At the DFT-r2SCAN level, the Li_Mg defect (site 1 of 2) in Mg3Pt12Au [P4/mmm] (1/6 substitution) shows a substitution energy of 0.82 eV.
According to rev-vdW-DF2, SnTiS2Se2 [P-1] has an atomic volume of 22.6 Å^3/atom.
At the DFT-r2SCAN level, CsBiSTe [R3m] shows an atomic volume of 35.8 Å^3/atom.
At the DFT-PBEsol level, hexagonal-diamond germanium [P63/mmc] shows an atomic volume of 22.8 Å^3/atom. Measurements on Ge (Fd-3m) find a volume of 22.63 Å³/atom (298 K, diffraction).
At the DFT-HSE06 level, a (100)-oriented CaPt2Ga2 surface [I4/mmm] (slab thickness = 4.1 Å) (remark: doubtful) shows a density of states within about 0.2 eV of the Fermi energy of 0.469 states/eV per atom.
At the DFT-PBEsol level, the Na_Ca defect in calcium zirconium hexafluoride [Cmme] (1/4 substitution) (remark: doubtful: the moment doesn't fit the electron count, so bands are partly filled on this k-mesh) shows a theoretical largest spacing between adjacent energy levels near the Fermi level of 6.382 eV and a theoretical HOMO-LUMO gap of 0.000 eV.
At the DFT-PBEsol level, a (11-20)-oriented KUF6 surface [R-3] (slab thickness = 7.7 Å) shows an ionization potential of 6.02 eV.
At the PET-OMat-S (machine-learned potential) level, Ni6AuAg3InSn [P3m1] shows a bulk modulus K of 111 GPa.
According to DFT-HSE06, a (010)-oriented ordered PbS0.2Te0.8 surface [C2/m] (slab thickness = 6.7 Å) has an ionization potential of 4.60 eV.
According to DFT-PBEsol, the Cu_Pd defect (site 2 of 3) in YSc4Pd5 [P4/mmm] (1/20 substitution) has a substitution energy of 1.20 eV.
According to DFT-PBEsol, Ta4W5 [P-3m1] has a density of states within about 0.2 eV of the Fermi energy of 0.606 states/eV per atom.
At the PET-OMat-S (machine-learned potential) level, a (010)-oriented alpha-tungsten diphosphide surface (slab thickness = 4.7 Å) shows a surface energy per unit area of 1.72 J m⁻².
According to HSE12s, a (010)-oriented Cu6Zn5Al surface [Cmmm] (slab thickness = 12.6 Å) (remark: doubtful: it includes the strain energy of another functional's geometry) has a surface energy per unit area of 1.18 J m⁻².
According to DFT-PBEsol, Ag3Sn4 [C2/m] has a density of states within about 0.2 eV of the Fermi energy of 0.368 states/eV per atom, a Hill-averaged shear modulus GH of 18.57 GPa, a Young's modulus (Voigt–Reuss–Hill average) of 51.31 GPa, a Voigt-Reuss-Hill Poisson ratio ν_VRH of 0.382, a polycrystalline longitudinal sound velocity of 3.410 km s⁻¹ and a polycrystalline transverse sound velocity of 1.493 km s⁻¹.
At the DFT-HSE06 level, S substituting for Cl in a sheet of CaZnAsCl (1 in 8) (remark: doubtful: it includes the strain energy of another functional's geometry) shows a substitution energy of 2.37 eV.
At the DFT-r2SCAN level, V2Ga3 [P-1] shows an atomic volume of 14.3 Å^3/atom.
According to DFT-PBEsol, the (100) surface of Ga3NPAs [Imm2] (7.4 Å film) has a work function Φ of 4.78 eV.
At the DFT-r2SCAN level, tricopper germanide [P63/mmc] shows an atomic volume of 12.4 Å^3/atom.
At the PET-OMAD-S (machine-learned potential) level, Hg substituting for Zn in MgLaZnIn [F-43m] (1 in 8) shows a substitution energy of -0.60 eV.
At the PET-OMAD-S (machine-learned potential) level, Cu3SbTe3Se [Cm] shows a Hill-averaged shear modulus GH of 17.20 GPa, a Young's modulus (Voigt–Reuss–Hill average) of 46.96 GPa, a max. Γ phonon freq. (computed cell) of 210.4 1/cm, an alloy formation enthalpy from the I-42m parent compounds Cu3SbSe4 and Cu3SbTe4 of 2.366 meV per atom, a Voigt-Reuss-Hill Poisson ratio ν_VRH of 0.365 and a polycrystalline longitudinal sound velocity of 3.618 km s⁻¹.
At the DFT-r2SCAN level, a (010)-oriented Pb3S2Te surface [C2/c] (slab thickness = 6.5 Å) shows a surface energy per unit area of 0.50 J m⁻².
At the DFT-HSE06 level, Nb substituting for Sc in Sc2C [P-3m1] (1 in 18) shows a substitution energy of 0.43 eV.
At the LAK level, Ni2AuCuN [P4/mmm] shows a theoretical band-gap energy of 0.00 eV.
At the DFT-r2SCAN level, the V_Mg× defect (next to 2 Mg and 6 Pd) in Mg4Pd3 [R-3] (28-atom host supercell) shows a mean outward relaxation of the nearest neighbours around the defect of -0.310 Å and a maximum atomic displacement in the host lattice of 2.466 Å.
According to LAK, NbSnPb [Cc] has a theoretical band-gap energy of 0.00 eV.
According to DFT-PBEsol, Pt7Ag4 [C2/m] has an atomic volume of 15.5 Å^3/atom.
At the DFT-HSE06 level, a (101)-oriented TaCu5 surface [P4/mmm] (slab thickness = 10.5 Å) shows a work function Φ of 4.36 eV.
According to DFT-HSE06, stannite Ag2CdSnS4 has a theoretical largest spacing between adjacent energy levels near the Fermi level of 1.367 eV and a theoretical HOMO-LUMO gap of 1.367 eV.
According to DFT-HSE06, a (010)-oriented KCaBrI2 surface [P21/m] (slab thickness = 9.2 Å) has a surface energy per unit area of 0.16 J m⁻².
At the DFT-HSE06 level, a neutral Se vacancy (site 1 of 2) in Sc4Se3S [Cmmm] (32-atom cell) shows a density of states within about 0.4 eV of the Fermi energy of 0.401 states/eV per atom.
At the DFT-HSE06 level, the V_Hf× defect (next to 6 C) in Hf2Ta2C3N [Pmmm] (32-atom host supercell) shows a density of states within about 0.4 eV of the Fermi energy of 0.161 states/eV per atom.
At the EAM (force field) level, PtCu2Al [I-4m2] (remark: without LO-TO splitting) shows a maximum zone-center phonon frequency (no LO-TO splitting) of 304 1/cm.